Computed values

When LaPd2Al3 (space group P6/mmm) is calculated with DFT-LDA, the mean atomic volume is 17.8 Å³ per atom. Measurements on it find a volume of 18.51 Å³/atom (diffraction).

When Ba3Hf3Sb2P4 (space group P-1) is calculated with r2SCAN+SOC (remark: doubtful: it includes the strain energy of another functional's geometry), the alloy formation enthalpy from the R$\bar{3}$m parent compounds BaHfP$_{2}$ and BaHfSb$_{2}$ is 36.15 meV per atom.

We ran optB88-vdW on Ta$_{3}$Ru (space group Cmcm, No. 63) and found that its calculated band gap is 0.00 eV.

When diindium trioxide (In$_{2}$O$_{3}$) (space group C2/m, No. 12) is calculated with HSE06 hybrid DFT, the calculated band gap is 2.52 eV. Experimentally, In2O3 (Ia-3) has a band gap of 2.8 eV (indirect).

When InAlS$_{3}$ (space group R32, No. 155) is calculated with PET-OMAD-S (machine-learned potential), the incompressibility is 89 GPa.

When SrZrP$_{2}$O$_{8}$ (space group C2/m, No. 12) is calculated with HISS, the calculated band gap is 6.86 eV.

When In$_{4}$PAs$_{2}$Sb (space group I$\bar{4}$, No. 82) is calculated with PBEsol0, the calculated band gap is 0.90 eV.

We ran r2SCAN meta-GGA on MgAuAl (space group Cmcm, No. 63) and found that its electron-phonon coupling constant λ is 0.534 and its 300 K electron mean free path is 10.31 nm.

We ran r2SCAN+D3(BJ) on MoVS$_{3}$Te (space group P3m1, No. 156) and found that its magnetic moment is 0.15 Bohr magnetons per atom.

When AuInPd (space group R-3m) is calculated with DFT-LDA, the D(E) averaged from about 0.2 eV below to about 0.2 eV above E$_{F}$ is 0.354 states/eV per atom.

We ran PET-OMAD-S+D3(BJ) (machine-learned potential) on SrMgPCl (space group P3m1, No. 156) and found that its min. optical phonon freq. at Γ (imag. as negative) is 129.0 1/cm, its directionally averaged lattice thermal conductivity κ$_{L}$ at 300 K is 6.160 W/(m K), its 300 K lattice thermal conductivity (LTC) transverse to the c axis is 7.259 W/(m K), its lattice contribution to the c-axis thermal conductivity at 300 K is 3.960 W/(m K) and its κ$_{l}$,avg (300 K, no isotope scattering) is 6.231 W/(m K).

When HfTi$_{3}$Zn$_{2}$ (space group P$\bar{3}$m1, No. 164) is calculated with r2SCAN meta-GGA (remark: doubtful), the enthalpy of formation is -0.15 eV per atom.

When Li$_{2}$Nb$_{2}$Se$_{3}$S (space group P3m1, No. 156) ([11$\bar{2}$0] axis strained by +3%, remaining dimensions unchanged) is calculated with HSE06 hybrid DFT, the average nearest-neighbor distance is 2.578 Å, the minimum first-shell coordination distance d$_{min}$ of Nb is 2.511 Å and the longest Nb–neighbour distance in the first coordination sphere is 2.623 Å.

When LaLu3Se4F4 (space group Imm2) is calculated with SevenNet-0 (machine-learned potential), the polycrystalline shear modulus in the Voigt-Reuss-Hill approximation is 37.32 GPa, the polycrystalline Young's modulus (Hill) is 98.25 GPa, the Voigt-Reuss-Hill Poisson ratio ν$_{VRH}$ is 0.316, the speed of sound (longitudinal, polycrystalline) is 4.195 km/s, the transverse wave speed c$_{T}$ in a polycrystalline solid is 2.175 km/s and the Θ$_{D}$ (elastic) is 273.9 K.

We ran GGA-PBEsol on Ca$_{2}$Co$_{2}$Ge$_{2}$C (space group C2/m, No. 12) and found that its min. optical phonon freq. at Γ (imag. as negative) is 122.8 1/cm.

When Ag$_{2}$AsS$_{3}$ (space group Imm2, No. 44) is calculated with r2SCAN meta-GGA, the min. optical phonon freq. at Γ (imag. as negative) is 38.95 1/cm.

We ran M06-SX on SrLaAsS (space group R3m) (+5.4% shear strain between [11-20] and [0001]) and found that its calculated band gap is 1.32 eV.

We ran HSE06 hybrid DFT on CoCu$_{8}$ (space group I4/mmm, No. 139) and found that its mean atomic volume is 12.1 Å³ per atom.

We ran GGA-PBEsol on CaMgAsH (space group P4/nmm, No. 129) and found that its electron effective mass m* is 0.38 m₀.

We ran r2SCAN meta-GGA on Hf2InC MAX phase (space group P63/mmc) and found that its mean atomic volume is 17.6 Å³ per atom.

When ScZrN (space group P$\bar{6}$m2, No. 187) is calculated with LDA (VWN), the D(E) averaged from about 0.2 eV below to about 0.2 eV above E$_{F}$ is 0.380 states/eV per atom.

When vanadous chloride (VCl$_{2}$) (space group C2/m, No. 12) (+1.5% shear, axes [010] and [001]) is calculated with rVV10, the magnetic moment is 0.00 Bohr magnetons per atom.

We ran HSE06 hybrid DFT on TaAg$_{2}$ (space group Cmcm, No. 63) and found that its incompressibility is 142 GPa.

When Ti$_{2}$VSi$_{2}$ (space group P4/mbm, No. 127) (-1% strain applied along the [110] axis) is calculated with r2SCAN meta-GGA, the mean atomic volume is 14.4 Å³ per atom.

When Ra$_{2}$Mg$_{4}$Se$_{3}$S$_{3}$ (space group C2, No. 5) is calculated with PET-MAD-S 1.6 (machine-learned potential), the polycrystalline shear modulus in the Voigt-Reuss-Hill approximation is 29.03 GPa, the polycrystalline Young's modulus (Hill) is 72.92 GPa, the max. Γ phonon freq. (computed cell) is 318.1 1/cm, the alloy formation enthalpy from the Immm parent compounds RaMg$_{2}$S$_{3}$ and RaMg$_{2}$Se$_{3}$ is 3.435 meV per atom, the Voigt-Reuss-Hill Poisson ratio ν$_{VRH}$ is 0.256 and the speed of sound (longitudinal, polycrystalline) is 4.325 km/s.

When HfPd$_{2}$Ag (space group P4/mmm, No. 123) is calculated with r2SCAN meta-GGA, the D(E) averaged from about 0.2 eV below to about 0.2 eV above E$_{F}$ is 0.694 states/eV per atom and the average Fermi velocity is 4.207 10⁵ m/s.

We ran r2SCAN meta-GGA on Mg$_{2}$Cd$_{2}$Hg$_{2}$TeS$_{5}$ (space group C2, No. 5) (-3% strain applied along the [010] axis) and found that its min. optical phonon freq. at Γ (imag. as negative) is 17.92 1/cm.

When CaAuZn$_{2}$Ge (space group I4mm, No. 107) is calculated with HSE12s, the D(E) averaged from about 0.2 eV below to about 0.2 eV above E$_{F}$ is 0.285 states/eV per atom.

When GaAl4N5 (space group I-4) (at 10 GPa) is calculated with GGA-PBEsol (remark: without LO-TO splitting), the highest phonon wavenumber at q = 0 (without LO–TO splitting) is 767 1/cm.

We ran GGA-PBEsol on AlCuZn$_{2}$ (space group P6$_{3}$/mmc, No. 194) and found that its mean atomic volume is 14.3 Å³ per atom.

We ran r2SCAN meta-GGA on Ca$_{2}$Co$_{2}$BSi (space group C2/m, No. 12) and found that its mean atomic volume is 17.7 Å³ per atom.

When MgTiAuPd (space group F$\bar{4}$3m, No. 216) is calculated with GGA-PBEsol (remark: without LO-TO splitting), the highest phonon wavenumber at q = 0 (without LO–TO splitting) is 280 1/cm.